Simulation summary

[PET-OMat-S+D3(BJ) (machine-learned potential)] C₉H₅N (space group P1̄), under an applied pressure of 1.5 GPa: atomic volume = 9.9 A^3/atom; vs experiment: C9H5N (P-1) at ambient pressure: volume 11.28 Å³/atom (120 K, diffraction)
[DFT-HSE06] ordered Ba₀.₅Sr₀.₅Bi₂O₆ (space group C2/m): theoretical min. direct gap = 2.763 eV
[DFT-HSE06] Cd2HgC3N6 (space group C2/m): theoretical min. direct gap = 2.717 eV
[PET-OMat-S (machine-learned potential)] SrNiPb₃ (space group I4mm): ΔHf = -0.22 eV/atom
[DFT-PBEsol] GaS (space group Pnnm): bulk modulus B0 = 29 GPa; vs experiment: GaS (P63/mmc): bulk modulus 37 GPa
[PET-OMAD-S (machine-learned potential)] Zr₅Si₄ (space group R3̄m), biaxial ε∥ = +0.75%, (0001) plane: strain energy = 0.721 meV per atom, mean in-plane stress σ∥ (positive = tensile) = 0.784 GPa
[LAK] ThCuNO (space group P4/nmm) (remark: doubtful: it includes the strain energy of another functional's geometry): ΔHf = -1.76 eV/atom
[DFT-HSE06] Fe4Ni3Mn (space group Pmmm) (remark: doubtful: it relaxed to a cell whose proportions differ from the given one's by over 8%): ΔHf = -0.10 eV/atom
[DFT-r2SCAN] TiTaMo4 (space group Cmmm): a-axis length = 4.473 Å, b-axis lattice constant = 9.640 Å, c-axis lattice parameter = 4.469 Å, ρ_calc = 10.56 g/cm3, average nearest-neighbor distance = 2.717 Å
[DFT-PBEsol] WMn₂B₄ (space group Immm): distance from tungsten to the furthest atom in its first coordination sphere = 2.439 Å
[DFT-r2SCAN] LaYO₃ (space group P2/c): electron effective mass m* = 1.67 m_0
[PBEsol+SOC] AlCoNiCu (space group Pmmm): magnetization M = 0.18 μ_B/atom
[DFT-r2SCAN] BeP₂ (space group P2₁/c), under an applied pressure of 5 GPa: atomic volume = 15.4 A^3/atom
[DFT-PBEsol] Al₂Ga₃N₃As₂ (space group C2), biaxial ε∥ = -1.5%, (001) plane: electron effective mass m* = 0.31 m_0
[PET-OMat-S (machine-learned potential)] CrPt₅As (space group P4/mmm): bulk modulus B0 = 178 GPa
[PET-MAD-S 1.6 (machine-learned potential)] HgPb₄SSe₄ (space group I4/m) (remark: without LO-TO splitting): highest optical phonon frequency at Γ = 183 cm-1
[DFT-PBEsol] Föppl-structure LiO: theoretical Eg = 2.14 eV; vs experiment: optical gap 3.0 eV (powder, 295 K, UV/Vis diffuse reflectance)
[PBEsol+DMFT] Ni₅Ag₄ (space group I4/m): theoretical Eg = 0.00 eV
[DFT-r2SCAN] AgGa₅ (space group I4/mcm): theoretical Eg = 0.00 eV
[DFT-HSE06] Pd₅AuIn₃ (space group P6₃/mcm), under an applied pressure of 2.5 GPa: theoretical Eg = 0.00 eV
[TM] Ni₃AgCuIn₃ (space group Pmm2): ΔHf = 0.02 eV/atom
[DFT-r2SCAN] Sc₂Te₃ (space group Fddd): atomic volume = 30.4 A^3/atom; vs experiment: volume 29.41 Å³/atom (298 K, diffraction)
[DFT-r2SCAN] Cu₂Ga₄AsPSe₄ (space group C222), in the Cu₂Al₄AsPSe₄ lattice: average nearest-neighbor distance = 2.384 Å, mean bond length between the Ga site and its 4 nearest neighbours = 2.422 Å
[DFT-r2SCAN] Au₃AlSbBi (space group P2₁/m) (remark: doubtful: it includes the strain energy of another functional's geometry): ΔHf = -0.08 eV/atom
[r²SCAN+D3(BJ)] C₄H₇I₂NS₂ (space group Cc): theoretical min. direct gap = 2.541 eV
[vdW-DF-cx] TiWRu₃Co₂Ni (space group I2₁2₁2₁), under an applied pressure of 4 GPa: N(E) within ~0.4 eV of EF = 0.990 states/eV per atom
[DFT-r2SCAN] Nb4HgAlC2 (space group P-6m2): ΔHf = -0.53 eV/atom
[DFT (LDA)] Mn₃AlTe₆ (space group Pm), under an applied pressure of 3 GPa: magnetization M = 0.87 μ_B/atom
[DFT-HSE06] MgB₂GeO₆ (space group R3̄), +3% [11̄00]/[0001] shear strain: theoretical min. direct gap = 6.793 eV, hole conductivity effective mass (directional harmonic mean) = 1.470 m_0, strain energy = 1.768 meV per atom, shear component of the stress tensor = 2.181 GPa
[DFT (LDA)] In2O3 (space group Cmcm): theoretical Eg = 0.36 eV; vs experiment: In2O3 (cubic bixbyite, Ia-3): band gap 2.9 eV (indirect)
[DFT-r2SCAN] Sc₄AgZn₂Al (space group C2): N(E) within ~0.4 eV of EF = 0.697 states/eV per atom, energy relative to the R3̄m ordering = 0.822 meV per atom
[PET-OMat-S (machine-learned potential)] SrAg₂SnS₃Se (space group P1), uniaxial strain ∥ [010]: +0.75%: strain energy = 0.099 meV per atom, uniaxial normal stress (compression negative) = 0.158 GPa